PBEsol+D3(BJ) gives InBAs2 [No. 115] an average volume per atom of 19 Å³ per atom.

DFT-PBEsol gives Ba2H3NO6 [No. 189] (uniaxial [0001] strain of +2%) a frequency of the lowest Γ-point optical mode (negative values denote imaginary frequencies) of -44.54 cm⁻¹, an ε∞ (isotropic average) of 2.970, a n∞ (orientational average) of 1.724 and a signed birefringence (nε − nω) of -0.047. Experiment gives unstrained Ba2H3NO6 (P-62m) a size of the birefringence of 0.08 (at 589.6 nm, retardation in a polarizing microscope).

GW (G0W0 from PBE) gives Ruddlesden-Popper Ba2PbO4 [I4/mmm] a calculated energy gap of 2.1 eV. Measurements on Ba2PbO4 (I4/mmm) find a band gap of 1.7 eV (tetragonal, powder).

PBE+D3(BJ) predicts that Cd2PI [R3m] (-0.5% biaxial strain in the (0001) plane) has an average volume per atom of 31 Å³ per atom.

DFT-r2SCAN predicts that FeCo2F9 [No. 1] has a magnetization M of 0.0 μB per atom.

DFT-PBE predicts that Fe3AsO7 [R3m] (spins alternating (0001) planes) has a maximum site-projected spin moment of 3.757 μB.

MACE-MPA-0 (machine-learned potential) gives NbWC [P4/nmm] a Voigt–Reuss–Hill shear modulus of 131.5 GPa, a Hill-averaged Young's modulus of 344.8 GPa, an elastic stiffness c11 of 487.3 GPa, an elastic stiffness c12 of 224.0 GPa, an elastic stiffness c13 of 211.6 GPa and an elastic stiffness c33 of 464.4 GPa.

MACE-MPA-0 (machine-learned potential) predicts that hexagonal La2O2S [No. 164] has a frequency of the lowest Γ-point optical mode (negative values denote imaginary frequencies) of 86.28 cm⁻¹.

DFT-PBEsol gives CdZnTe2 [P3m1] an average volume per atom of 31 Å³ per atom.

MACE-MPA-0 (machine-learned potential) gives Ba2TiReO6 [No. 225] an average volume per atom of 13 Å³ per atom.

DFT-PBEsol predicts that pyrochlore Os2Hg2O7 has a DOS near EF (about ±0.4 eV) of 0.563 states/eV per atom.

PET-OMAD-S (machine-learned potential) predicts that BaIn2 [No. 129] (uniaxial [110] strain of -1.5%) has a frequency of the lowest Γ-point optical mode (negative values denote imaginary frequencies) of 43.42 cm⁻¹.

DFT-PBEsol gives α-Ta2C [P-3m1] (-2.4% biaxial strain in the (0001) plane) a calculated energy gap of 0.0 eV. Measurements on unstrained Ta2C (P-3m1) find a band gap of 0 eV (a metal, no gap).

PBE+D3(BJ) gives ordered W0.75Mo0.25SSe [No. 187] a unit-cell parameter a of 3.213 Å, a unit-cell parameter c of 24.91 Å, a D_calc of 8.139 g cm⁻³ and an average nearest-neighbor distance of 2.470 Å.

SevenNet-0 (machine-learned potential) predicts that ScCdInO4 [No. 160] (under 10 GPa) has an average volume per atom of 13 Å³ per atom.

SevenNet-0 (machine-learned potential) predicts that Al5InN6 [P-3m1] (+1.8% shear strain between [1-100] and [0001]) has a strain energy of 1.258 meV atom⁻¹ and a shearing stress of 2.465 GPa.

LAK gives In4O4TeSe [No. 65] (remark: doubtful: it includes the strain energy of another functional's geometry) a ΔHf of -1.2 eV atom⁻¹.

DFT-r2SCAN predicts that wurtzite SiGe [P63mc] (-1.2% uniaxial strain along [0001]) has a calculated energy gap of 0.6 eV. As measured, Si0.5Ge0.5 (alloy, amorphous) has an optical gap of 1.43 eV (film, hydrogenated a-Si,Ge:H, about 50 at.% Ge, magnetron sputtered, Tauc plot).

DFT-PBEsol gives α-Ta5Si3 [I4/mcm] (+2.4% biaxial strain in the (001) plane) a DOS near EF (about ±0.4 eV) of 0.380 states/eV per atom, a strain energy of 23.38 meV atom⁻¹ and an average in-plane stress (tensile positive) of 9.695 GPa.

DFT-r2SCAN predicts that VWCN [R3m] (-2% uniaxial strain along [0001]) has an average volume per atom of 10 Å³ per atom.

DFT (LDA) predicts that CaV2O6 [No. 12] (under 3 GPa) has an electron band mass of 1.51 m_e.

MACE-MPA-0 (machine-learned potential) gives Pb5C3Ge2 [No. 156] an average volume per atom of 23 Å³ per atom.

PBEsol+D3(BJ)-ATM predicts that otavite (CdCO3) ((10-10) in-plane biaxial strain of -3.6%) has a frequency of the lowest Γ-point optical mode (negative values denote imaginary frequencies) of 67.76 cm⁻¹, an ε∞ (isotropic average) of 3.469 and a n∞ (orientational average) of 1.862. As measured, unstrained CdCO3 (otavite, calcite type, R-3c) has a refractive index of 1.612 (at 589 nm, along c).

DFT-PBEsol gives YNbO4 [No. 14] (-1.5% (100) biaxial strain, out-of-plane dimension fixed) an orientationally averaged effective hole mass (harmonic average) of 3.613 m_e, a strain energy of 8.265 meV atom⁻¹ and an average in-plane stress (tensile positive) of -6.470 GPa.

rVV10 gives B2NSb [No. 12] an average volume per atom of 13 Å³ per atom.

DFT-PBEsol predicts that Fe2GaP [No. 4] has a ΔHf of -0.4 eV atom⁻¹.

DFT-PBEsol predicts that AuNi2 [I4/mmm] (spins alternating (110) planes) has a unit-cell parameter a of 2.959 Å, a unit-cell parameter c of 8.602 Å, a D_calc of 13.86 g cm⁻³ and an average nearest-neighbor distance of 2.469 Å.

rev-vdW-DF2 predicts that ordered MnPS1.5Se1.5 [No. 8] ((001) in-plane biaxial strain of -0.5%) has a maximum site-projected spin moment of 4.134 μB, a strain energy of 0.455 meV atom⁻¹ and an average in-plane stress (tensile positive) of -0.601 GPa. Experiment gives unstrained MnPS1.5Se1.5 (alloy, layered rhombohedral, MnPSe3 type, R-3) an ordered moment of 4.37 μB (for Mn, 15 K, neutron magnetic PDF).

DFT-PBE predicts that MnAl [No. 221] (remark: not the ground state) has an average volume per atom of 13 Å³ per atom.

DFT-PBE gives RhCo2Pt3 [No. 123] (uniaxial [100] strain of -0.5%) an average volume per atom of 14 Å³ per atom.

HSEsol predicts that Cu2ScGaO4 [P-3m1] (at 3 GPa) has a calculated minimum direct band gap of 3.734 eV.

DFT-PBE predicts that GaAl2N3 [P63mc] has a calculated minimum direct band gap of 3.048 eV. When GaAl2N3 (alloy, P63mc) is measured, the band gap is 4.87 eV (film, optical transmittance and reflectance).